crystal  space group  system  functional  remark  result  observed
In7P6As  R3m, No. 160  -  PBEsol+D3(BJ)  doubtful: it includes the strain energy of another functional's geometry  ΔH_f -0.13 eV/atom  -
Pd5Te2  C2/m, No. 12  -  SG4  -  D(E) averaged from about 0.4 eV below to about 0.4 eV above E_F 0.552 states/eV per atom  -
Hf2Zn  I4/mmm, No. 139  Ta_Hf, 1/18 substitution  AM05  doubtful: it includes the strain energy of another functional's geometry  substitutional energy 0.64 eV  -
Ta3V  Fm-3m  (110) surface, 9.1 Å film  LDA  -  work function 4.55 eV  -
BaPtAuBi2  -  (100)-cut slab, approximately 10 Å thick, indexed in the ordered unit cell, with Sb on the outermost Bi sites  PBEsol  -  mean nearest-neighbour distance 2.839 Å; thickness d from the bottommost to the topmost atom 7.843 Å; distance from a substituent to the closest unsubstituted atom of the slab 2.592 Å  -
Fe5Co6Si  Immm, No. 71  -  r2SCAN  without LO-TO splitting  top zone-centre optical mode 330 cm-1  -
NiF3  -  (11-20)-cut slab, approx. thickness 10 Å, Cl instead of the outermost F  PBEsol  -  max. atomic spin moment m_s 1.591 Bohr magnetons  -
Cs4AuCuAs2  C2/m, No. 12  V_Au^{0}, 32-atom cell, μ_i = μ_i(pure element)  r2SCAN  -  energy of formation 1.72 eV  -
In2B2PAs3 (010)  Cm, No. 8  7.5 Å slab  HSE06  -  theoretical bandgap 0.85 eV  -
MgZrRhCu  F-43m, No. 216  V_Mg^{0}, 32-atom cell, μ_i = μ_i(pure element)  SOGGA  doubtful: it includes the strain energy of another functional's geometry  energy of formation 2.78 eV  -
TaMoN (11-20)  R3m, No. 160  4.4 Å slab  BEEF-vdW  -  work function 3.90 eV  -
Hf3Ge2  P4/mbm, No. 127  Cd_Ge, 1/12 substitution  MACE-MPA-0 (machine-learned potential)  -  substitutional energy 2.35 eV  -
SrAgSbSe3  P2_1/m, No. 11  -  MS1  -  ΔH_f -0.80 eV/atom  -
Ba2Se3 (110)  I4_1md, No. 109  6.4 Å slab  PBEsol  -  EA 3.10 eV  -
quartz-type GeO2  -  Ir_Ge, 1/9 substitution  PBEsol  -  substitutional energy 5.98 eV  -
A15 Cr3Ge  -  Pd_Ge, dopant: Pd, 25%  LDA  -  D(E) averaged from about 0.4 eV below to about 0.4 eV above E_F 0.814 states/eV per atom  -
RuCo4Ni2  I4mm  (100) surface, 6.3 Å film  BEEF-vdW  doubtful: it includes the strain energy of another functional's geometry  specific surface energy 2.34 J/m^2  -
ordered In0.4Ga0.6P  I-4m2, No. 119  -  PET-OMat-S (machine-learned potential)  -  ΔH_f -0.32 eV/atom  -
PdZnF6 (11-20)  R-3, No. 148  12.5 Å slab  r2SCAN  -  EA 7.88 eV  -
BaNb7O9  P4/mmm, No. 123  C_O (site 3 of 4), dopant: C, 11.1%  MS2  -  D(E) averaged from about 0.4 eV below to about 0.4 eV above E_F 0.301 states/eV per atom  -
MoAl4  Cm, No. 8  Sn_Mo (10-fold site), 1/6 substitution  PET-OMAD-S (machine-learned potential)  -  substitutional energy 2.78 eV  -
YClBr2  C2/m, No. 12  2D sheet, thickness of 2 layers  rVV10  -  IP 7.49 eV  -
Nb3In (110)  P4/mmm, No. 123  9.6 Å slab  HSE06  -  theoretical bandgap 0.00 eV  bulk Nb3In (Pm-3n): band gap 0 eV (a metal, no gap)
NbAlCo2  I-4m2  -  r2SCAN+rVV10  -  D(E) averaged from about 0.4 eV below to about 0.4 eV above E_F 0.727 states/eV per atom  -